Compound & Symmetry & System & Method & Remark & Result & expt. \\
\hline
V$_{3}$Co$_{4}$Ge$_{2}$Si$_{2}$ & Immm, #71 & - & PBEsol & - & frequency of the lowest Γ-point optical mode (negative values denote imaginary frequencies) 93.30 cm-1 & - \\
rhombohedral LaGaO$_{3}$ & - & - & WC & - & hole effective mass (harmonic mean over directions) 1.302 m_0 & - \\
zirconium hafnium nitride ZrHf$_{2}$N & P4/nmm, #129 & - & PBEsol & without LO-TO splitting & ω$_{max}$(Γ) 518 cm-1 & - \\
As2SO2 & C2 & +4.5% biaxial strain in the (001) plane & HSE06+D3 & - & CBM effective mass 0.89 m_0 & - \\
CuTlTe2 & P-4m2 & - & WC & - & calculated electronic band gap 0.00 eV & CuTlTe2 (phase not stated): band gap 0.9 eV \\
Ta-Rh compound TaRh$_{2}$ & Cmmm, #65 & +0.75% equibiaxial strain in (100) & r2SCAN & - & longest Rh bond length in the first coordination shell 2.898 Å; ε$_{zz}$ (z normal to the (100) plane) -0.818 % & - \\
calcium molybdenum oxide Ca$_{2}$MoO$_{5}$ & C2, #5 & -0.75% equibiaxial strain in (001) & LAK & - & calculated electronic band gap 3.52 eV & - \\
Ta$_{2}$V$_{2}$Cr$_{7}$WMo$_{4}$ & I$\bar{4}$2m, #121 & - & r2SCAN & - & density of states within about 0.4 eV of the Fermi energy 0.593 states/eV per atom & - \\
Hf-Zr-In compound HfZr$_{6}$In & Amm2, #38 & - & PET-OMat-S (machine-learned potential) & - & transverse sound velocity v$_{t}$ of the polycrystalline aggregate 2.134 km s⁻¹; θ$_{D}$^el 250.6 K & - \\
MgHg$_{3}$Se$_{2}$Te$_{2}$ & Cmm2, #35 & - & HSE06 & - & calculated minimum direct band gap 0.676 eV; 50th-percentile optical transition energy 3.764 eV & - \\
potassium cadmium germanide K$_{2}$CdGe & Cmcm, #63 & at 1 GPa & SCAN+rVV10 & - & mean atomic volume 31.1 A^3/atom & - \\
calcium bismuth niobium oxide Ca$_{2}$BiNbO$_{6}$ & C2/m, #12 & - & PBEsol & - & K$_{0}$ 139 GPa & - \\
C$_{13}$H$_{10}$N$_{4}$Se$_{5}$ & C2, #5 & - & HSE06+D3 & doubtful: the cells may differ in a second way, such as a distortion that only some of them made, so their differences needn't come from the stated change & mean atomic volume 13.0 A^3/atom & - \\
Mg-Au-Ga compound Mg$_{2}$Au$_{2}$Ga & Immm, #71 & +1% equibiaxial strain in (010) & PBEsol & - & mean atomic volume 18.8 A^3/atom & - \\
lanthanum nickel copper germanide La$_{2}$NiCuGe$_{4}$ & Amm2, #38 & - & PBEsol & - & formation energy from the elements -0.76 eV per atom & - \\
Ga$_{2}$B$_{2}$P$_{3}$Sb & R3m, #160 & - & r2SCAN & - & mass density 4.443 g/cm^3; avg. NN distance r$_{NN}$ 2.118 Å; a-axis lattice constant 3.665 Å; lattice parameter c 36.23 Å; average distance from the Ga site to its first coordination shell 2.299 Å & - \\
Al$_{6}$P$_{3}$AsSb$_{2}$ & P3m1, #156 & - & PBEsol & - & formation energy from the elements -0.33 eV per atom & - \\
Ni-Li-Sn compound Ni$_{5}$Li$_{2}$Sn & I4/mmm, #139 & - & PBEsol & - & K$_{0}$ 116 GPa & - \\
aluminum telluride Al$_{2}$Te$_{3}$ & I4$_{1}$md, #109 & uniaxial [110] strain of +1.2% & HSE06 & - & average lateral strain -0.463 % & - \\
C22H12S2 & P21 & +4.5% shear strain between [010] and [100] & B3PW91 & doubtful: the cells may differ in a second way, such as a distortion that only some of them made, so their differences needn't come from the stated change & calculated electronic band gap 2.44 eV & - \\
GeBi$_{2}$Te$_{4}$ & I$\bar{4}$m2, #119 & - & PBEsol & - & mean atomic volume 32.4 A^3/atom & GeBi2Te4 (R-3m): volume 29.61 Å³/atom (diffraction) \\
V$_{2}$CrS$_{4}$Se$_{2}$ & P3m1, #156 & +2.25% equibiaxial strain in (0001) & r2SCAN+rVV10 & - & net magnetic moment μ 0.43 Bohr magnetons per atom & - \\
zinc telluride ZnTe & F$\bar{4}$3m, #216 & - & Stillinger-Weber (force field) & - & K$_{0}$ 51 GPa & bulk modulus 51 GPa (zincblende) \\
WSBr$_{4}$ & P$\bar{1}$, #2 & constrained to the WSCl$_{4}$ lattice & r2SCAN+D3(BJ) & doubtful & CBM effective mass 1.97 m_0 & - \\